First-principles data

formula & symmetry & case & functional & remark & calculated direct band gap [eV] & lab value \\
\hline
K$_{2}$PdAs$_{2}$ & Cmcm & (100)-oriented surface, 13.2 Å film & HSE06 & - & 1.062 & - \\
NaBiS$_{2}$ & Fdd2 & (010)-oriented surface, 8.8 Å film & HSE06@PBE & - & 1.715 & NaBiS2 (alloy, Fm-3m): band gap = 1.4 eV (nanostructure, optical absorption) \\
ilmenite KSbO$_{3}$ & - & (11$\bar{2}$0)-oriented surface, 5.5 Å film & PBE & - & 2.432 & - \\
perovskite BaZrS$_{3}$ & - & (001)-oriented surface, 10.5 Å film & PBEsol & doubtful: a label or description may not fit the structure that was computed & 0.958 & bulk BaZrS3 (perovskite, Pnma): band gap = 1.73 eV (direct, UV-Vis and photoluminescence) \\
Al$_{2}$CO & R3m & (11$\bar{2}$0)-oriented surface, 9.7 Å film & PBE & doubtful: the gap is so narrow that the bands may be crossed or inverted & 0.118 & - \\
SnGeS$_{2}$Se$_{2}$ & Pm & - & PBE0@PBE & - & 1.650 & - \\
Y$_{2}$Ni$_{2}$BiSb & R3m & - & r2SCAN & - & 1.128 & - \\
CdTe & - & (110)-oriented surface, 6.9 Å film & HSE06@PBE & - & 2.239 & bulk CdTe (cubic, F-43m): band gap = 1.45 eV \\
zinc-blende SiSn & - & (110)-oriented surface, 8.5 Å film, hydrogen-capped & PBEsol & - & 1.146 & - \\
gamma-GaSe & R3m & sheet, 4 layers & PBE+D3 & - & 1.142 & GaSe (R3m): band gap = 3.0 eV (film, doped, 2 layers, 77 K, Scanning tunnelling spectroscopy) \\
Sn$_{2}$GeS$_{2}$Se$_{4}$ & Cm & atomically thin sheet, 1 layer & HSE06@PBE & - & 0.988 & - \\
chalcopyrite AgGaS$_{2}$ & I$\bar{4}$2d & (110)-oriented surface, 8.0 Å film & rev-vdW-DF2 & - & 1.774 & bulk AgGaS2 (chalcopyrite, I-42d): band gap = 2.75 eV \\